## monoclinic Ni2Al5Ge (P21/m, monoclinic)
r²SCAN results
cell volume per atom: 14.4 A^3/atom

## rhombohedral K4Sn3GeO6 (R3, rhombohedral)
r2SCAN+rVV10 results
net magnetic moment μ: 0.00 μ_B/atom

## triclinic TcTe7S4O28 (P1, triclinic)
r2SCAN+rVV10 results
theoretical density: 4.58 g/cm^3
E_hull (compound itself excluded from the hull): 15 meV atom⁻¹
cohesive energy per atom: 4.19 eV/atom

## Y4Si3 (I-43d)
r²SCAN results
B0: 73 GPa

## trigonal Al38VN39 (P31m, trigonal)
r2SCANh results
remark: the magnetic order is undecided
maximum local magnetic moment: 1.49 μ_B
μ_0M_s: 0.03 T

## orthorhombic TaNb2O6 (Pbcn, orthorhombic)
r²SCAN results
remark: the magnetic order is undecided
maximum local magnetic moment: 0.28 μ_B
μ_0M_s: 0.14 T
Fermi-level spin polarization magnitude: 62 %
ferromagnetic stabilization energy relative to the lowest competing magnetic order: 1 meV per magnetic atom

## SrIn14TcO24 (P-1)
HSE results
theoretical direct band gap: 2.18 eV

## monoclinic ZnHf6N3(100) slab (P21/m, monoclinic)
r²SCAN results
surface energy per unit area: 1.76 J m⁻²

## trigonal InGa5Sb29 (P3m1, trigonal)
r2SCAN+rVV10 results
theoretical density: 6.33 g/cm^3
E_hull (compound itself excluded from the hull): 37 meV atom⁻¹
cohesive energy per atom: 2.86 eV/atom
total DOS at the Fermi energy: 0.24 per eV per atom

## orthorhombic Ca3SnTe4 (Cmmm, orthorhombic)
HSE results
theoretical E_gap: 2.33 eV

## tetragonal Na3LiAl4Te8 (P-4, tetragonal)
r²SCAN results
E_f: -0.83 eV/atom

## Cs2Ag2PtTe3 (P21/m)
r²SCAN results
net magnetic moment μ: 0.00 μ_B/atom

## monoclinic SrCu2ThS4 (P2/m, monoclinic)
r²SCAN results
cell volume per atom: 23.6 A^3/atom

## monoclinic Cd3AsCl3 (Pm, monoclinic)
r2SCAN+rVV10 results
cell volume per atom: 29.2 A^3/atom
measured: Cd3AsCl3 (Pnma): volume = 26.93 Å³/atom (diffraction)

## rhombohedral Ga2GeTe4 (R-3m, rhombohedral)
r2SCAN+rVV10 results
sliding energy barrier: 2.12 meV/Å^2
interlayer sliding barrier (at the harder gap if there are two): 2.12 meV/Å^2

## rhombohedral Sc2Co3Ga (R-3m, rhombohedral)
r²SCAN results
elastic shear modulus: 61 GPa
Young's modulus: 156 GPa

## rhombohedral MoSi62N (R3m, rhombohedral)
r²SCAN results
theoretical density: 2.43 g/cm^3
E_hull (compound itself excluded from the hull): 99 meV atom⁻¹
cohesive energy per atom: 4.64 eV/atom

## rhombohedral Gd6WO12 (R-3, rhombohedral)
r²SCAN results
E_f: -3.53 eV/atom
measured: Gd6WO12 (phase not stated): formation enthalpy = -6410.3 kJ/mol (298 K)

## tetragonal TiTa2 (P42/mnm, tetragonal)
r²SCAN results
net magnetic moment μ: 0.00 μ_B/atom

## trigonal Zr6N (P-31m, trigonal)
r²SCAN results
elastic shear modulus: 57 GPa
Young's modulus: 145 GPa

## DyCuS2 (R-3m), P on S's site
the study of a defect (r2SCAN, against HSE06's band edges) results
E_form (mid-gap Fermi level, growth conditions favoring the defect): 2.11 eV

## Mo2GaAlGe2 (C2)
r²SCAN results
cell volume per atom: 15.0 A^3/atom

## tetragonal AlAsO4 (I41md, tetragonal)
r²SCAN results
theoretical density: 5.12 g/cm^3
E_hull (compound itself excluded from the hull): 22 meV atom⁻¹
cohesive energy per atom: 5.12 eV/atom
measured: AlAsO4 (P3121): density = 3.25 g/cm³

## rhombohedral Sn2S3 (R-3, rhombohedral)
r2SCAN+rVV10 results
elastic shear modulus: 16 GPa
Young's modulus: 42 GPa

## orthorhombic Mg5Pd6Si(010) slab (Cmmm, orthorhombic)
RPBE results
ΔE_H (RPBE): -0.29 eV

## Ge(CN2)2 (P-4n2)
HSE results
theoretical direct band gap: 5.59 eV
theoretical fundamental gap including spin–orbit effects: 5.26 eV

## tetragonal LiAlO2 (I-42d, tetragonal)
r²SCAN results
E_f: -2.94 eV/atom
measured: LiAlO2 (P41212): formation enthalpy = -1190 kJ/mol, or -3.08 eV/atom (298 K, Kubaschewski's thermochemical tables)

## ilmenite MgSnO3
r²SCAN results
net magnetic moment μ: 0.00 μ_B/atom

## LiV2CS2 (P-3m1)
r²SCAN results
maximum local magnetic moment: 0.72 μ_B
μ_0M_s: 0.00 T
Fermi-level spin polarization magnitude: 0.00 %
ferromagnetic stabilization energy relative to the lowest competing magnetic order: -21 meV per magnetic atom

## trigonal Zr36Cd15In3N19 (P3m1, trigonal)
r²SCAN results
elastic shear modulus: 77 GPa
Young's modulus: 194 GPa

## tetragonal RbIn4As3Te2 (P-4m2, tetragonal)
r²SCAN results
theoretical E_gap: 0.37 eV

## Ti18Al5Sn7N9 (Cm)
GGA-PBEsol results
cell volume per atom: 14.2 A^3/atom